First-principles data

* tetragonal PbSnHf2O6 in P4/mmm: r2SCAN V/N 13.8 Å³/atom
* tetragonal ordered Hf0.5Ti0.5S2 in I-4m2, under 5 GPa pressure: MACE-MPA-0 (machine-learned potential) V/N 19.9 Å³/atom
* CuPt-ordered Ga0.5In0.5As in R3m: r2SCAN V/N 25.6 Å³/atom
* rhombohedral ordered LiTa0.5Nb0.5O3 in R3, (11-20) biaxial strain, ε = -2.25%: PET-OMat-S (machine-learned potential) V/N 10.6 Å³/atom
* rhombohedral ordered Sn0.5Si2.5N4 in R-3m: PBEsol V/N 9.1 Å³/atom
* orthorhombic HfPtSi in Pnma, +3% strain applied along the [001] axis: PET-OMat-S+D3(BJ) (machine-learned potential) V/N 15.9 Å³/atom [experiment: unstrained HfPtSi (Pnma): volume = 15.91 Å³/atom (diffraction)]
* CuPt-ordered GaP0.5As0.5: SevenNet-l3i5 (machine-learned potential) V/N 22.1 Å³/atom
* cubic CaAu2Cd in Fm-3m: AM05 V/N 20.4 Å³/atom
* Ag in Fm-3m: r2SCAN V/N 17.3 Å³/atom [experiment: volume = 17.05 Å³/atom (293 K, diffraction)]
* cubic ordered Ti0.5Hf0.5O2 in F-43m: PBEsol V/N 26.7 Å³/atom
* rhombohedral ordered Al1.5In0.5O3 in R3: PBEsol V/N 9.5 Å³/atom
* RbBiO2 in R-3m: PBEsol V/N 18.3 Å³/atom